{"formula": "PbClI", "sg": "No. 62", "xc": "SCAN0", "calculated direct band gap [eV]": 4.529}
{"formula": "lithium indium oxide", "sg": "No. 160", "xc": "mBJ", "calculated E_gap [eV]": 4.16, "experimental value": "LiInO2 (I41/amd): optical gap 4.0 eV (from a Tauc plot, at an unstated temperature, by diffuse reflectance, on a powder)"}
{"formula": "Cd3SnSe4", "sg": "No. 121", "case": "-2% axial strain in the [100] direction", "xc": "MACE-MPA-0 (machine-learned potential)", "elastic strain energy [meV per atom]": 0.487, "axial stress under uniaxial loading (tensile positive) [GPa]": -0.228}
{"formula": "SrPtAs2", "sg": "P2/m", "xc": "PBEsol", "density of electronic states g(E) within roughly 0.2 eV on either side of the Fermi level [states/eV per atom]": 0.118, "Voigt–Reuss–Hill shear modulus [GPa]": 30.28, "Young's modulus (Voigt–Reuss–Hill average) [GPa]": 78.61, "Poisson's ratio (Voigt–Reuss–Hill average)": 0.298, "polycrystalline longitudinal elastic wave velocity vl [km s⁻¹]": 3.662, "transverse wave speed cT in a polycrystalline solid [km s⁻¹]": 1.964}
{"formula": "Cs2PbBr4", "sg": "C2/m", "case": "-2% biaxial strain in the (010) plane", "xc": "PBEsol", "elastic strain energy [meV per atom]": 2.705, "half-trace of the in-plane stress tensor (compression negative) [GPa]": -0.570}
{"formula": "ZrGa2-type TiAl2", "xc": "LDA", "average volume per atom [Å^3/atom]": 15.1, "experimental value": "volume 16.09 Å³/atom (diffraction)"}
{"formula": "Ca2Rh3Sb", "sg": "No. 166", "xc": "HSE06", "calculated E_gap [eV]": 0.00}
{"formula": "Na2SnTeO6", "sg": "No. 146", "xc": "DD-RSH-CAM", "calculated direct band gap [eV]": 6.649}
{"formula": "K6B2AsP3", "sg": "No. 1", "xc": "PBEsol", "calculated E_gap [eV]": 1.63}
{"formula": "AgSnGaF6", "sg": "P312", "case": "at 15 GPa", "xc": "PBEsol", "remark": "without LO-TO splitting", "highest phonon wavenumber at q = 0 (without LO–TO splitting) [1/cm]": 555}
{"formula": "WTi5N3", "sg": "P3m1", "case": "on the lattice of WMo5N3", "xc": "r2SCAN", "density of electronic states g(E) within roughly 0.2 eV on either side of the Fermi level [states/eV per atom]": 0.884}
{"formula": "Cs2PdTe2", "sg": "Immm", "xc": "PBEsol", "effective mass of electrons [m_0]": 0.62}
{"formula": "RuCuZn", "sg": "No. 129", "case": "in the unit cell of RuCuAl", "xc": "PET-MAD-S 1.6 (machine-learned potential)", "minimum optical phonon frequency ω_min at the Γ point (imaginary modes negative) [1/cm]": 110.9}
{"formula": "TiTaAl6", "sg": "P4/mmm", "xc": "r2SCAN", "room-temperature resistivity [micro-ohm cm]": 15.9}
{"formula": "B19 VPt", "case": "+3% axial strain in the [001] direction", "xc": "MEAM (force field)", "minimum optical phonon frequency ω_min at the Γ point (imaginary modes negative) [1/cm]": 81.91}
{"formula": "Hf3SnS8", "sg": "No. 164", "xc": "rVV10", "average volume per atom [Å^3/atom]": 23.1}